1. Pb₂HfNbO₆ (P4/mmm, no. 123): PBEsol lattice constant a 4.074 Å, c-axis length 8.146 Å, crystallographic density D_x 9.604 g/cm^3, mean distance to the closest neighbouring atom 2.193 Å
2. ScAlO₃ (R32, no. 155): LDA elastic stiffness coefficient c33 333.5 GPa, elastic stiffness coefficient c44 111.1 GPa, ν_H 0.288, longitudinal sound velocity v_l (polycrystalline) 9.604 km s⁻¹, polycrystalline shear wave velocity 5.242 km s⁻¹, Debye temperature derived from elastic moduli 812.9 K; vs experiment: ScAlO3 (perovskite, Pnma): longitudinal speed of sound = 10.08 km/s (isotropic aggregate), transverse speed of sound = 5.72 km/s (isotropic aggregate)
3. LiAgPbN₂ (P-4m2, no. 115): PBE (remark: without LO-TO splitting) ω_max(Γ) 447 cm^-1
4. Ni2MnIn (Fm-3m): PBEsol V/N 13.2 Å³/atom; vs experiment: volume = 13.96 Å³/atom (diffraction)
5. Mg₂PBr (R3m, no. 160): PBEsol+D3(BJ) formation energy -0.77 eV atom⁻¹
6. AgPtAu₂ (P-6m2, no. 187): LDA (remark: doubtful) average electron speed at the Fermi level 9.385 10⁵ m/s
7. W₂MoO₉ (P4/mmm, no. 123): PBE V/N 14.1 Å³/atom
8. MgZn₂O₃ (Cmc2₁, no. 36), uniaxially strained by -0.8% along [010]: PET-OMat-S (machine-learned potential) V/N 12.3 Å³/atom